YZrCo$_{6}$ (space group R3m, No. 160) by DFT (PBE) → volume 13.9 A^3/atom
NaCoO$_{2}$ (space group Pmmn, No. 59), ε_[001] = -1%, uniaxial by DFT (PBE) → volume 10.6 A^3/atom
zincblende GaP (space group F$\bar{4}$3m, No. 216), (001) plane strained biaxially by +1.6% by GFN1-xTB (tight binding) → volume 22.9 A^3/atom [measured: unstrained GaP (F-43m): volume = 20.24 Å³/atom (diffraction)]
HfZrTiN$_{3}$ (space group P3m1, No. 156), (0001) plane strained biaxially by -2.4% by DFT (PBEsol) → volume 10.5 A^3/atom
YPdAlO$_{4}$ (space group I4mm, No. 107) by DFT (PBE) → volume 12.8 A^3/atom
ordered Ge$_{0.75}$Sn$_{0.25}$ (space group P3m1, No. 156) by GFN1-xTB (tight binding) → volume 26.2 A^3/atom
InGaAlP$_{3}$ (space group P3m1, No. 156), (0001) plane strained biaxially by +1% by r2SCAN meta-GGA → volume 22.5 A^3/atom
TlAlAs$_{2}$ (space group P4/mmm, No. 123) by DFT (PBE) → volume 22.8 A^3/atom
8H-ZnS (space group P6$_{3}$mc, No. 186) by PBEsol+D3(BJ) → volume 18.7 A^3/atom [measured: volume = 19.71 Å³/atom (8-layer polytype, diffraction)]
AgCuAu$_{2}$Sn$_{2}$ (space group Cmcm, No. 63) by PET-OMat-S (machine-learned potential) → volume 19.9 A^3/atom
SrCo$_{2}$As$_{2}$ (space group I4/mmm, No. 139) by SevenNet-l3i5 (machine-learned potential) → volume 18.4 A^3/atom
ordered ZnS$_{0.6}$Se$_{0.2}$Te$_{0.2}$ (space group Imm2, No. 44) by Stillinger-Weber (force field) → volume 22.3 A^3/atom
LiSc (space group P4/mmm, No. 123) by PET-OMat-S (machine-learned potential) → volume 22.4 A^3/atom
Sn$_{6}$S$_{5}$Se (space group Amm2, No. 38), pressure: 0.5 GPa by optB88-vdW → volume 25.7 A^3/atom
LiTl$_{3}$Ga$_{3}$Bi (space group P4mm, No. 99) by SevenNet-0 (machine-learned potential) → volume 25.2 A^3/atom
CuInI$_{4}$ (space group R$\bar{3}$m, No. 166), (0001) plane strained biaxially by +3% by PBE+D3(BJ) → volume 32.5 A^3/atom
ordered As$_{0.5}$Sb$_{0.5}$Ta$_{0.25}$Nb$_{0.75}$Ge (space group I4mm, No. 107) by WC → volume 18.1 A^3/atom
TiIr$_{2}$Al$_{3}$ (space group P$\bar{3}$m1, No. 164) by DFT (PBE) → volume 15.2 A^3/atom
wurtzite AlN (space group P63mc) by DFT (PBE) → volume 10.6 A^3/atom [measured: volume = 10.43 Å³/atom (diffraction)]
zinc-blende GaSb (space group F-43m), +4.5% biaxial strain in the (001) plane by PW91 → volume 31.2 A^3/atom
Eu3Pt7C2 (space group R-3m) by PBE+U → volume 17.4 A^3/atom
Sn2Ge2TeO (space group P4mm) by r2SCAN meta-GGA → volume 22.3 A^3/atom
Cd2ZnTe3 (space group Cmc21), +2% biaxial strain in the (010) plane by SevenNet-0 (machine-learned potential) → volume 34.6 A^3/atom
ordered PtNiSi$_{0.5}$Ge$_{1.5}$ (space group Pm, No. 6) by DFT (PBEsol) → volume 14.7 A^3/atom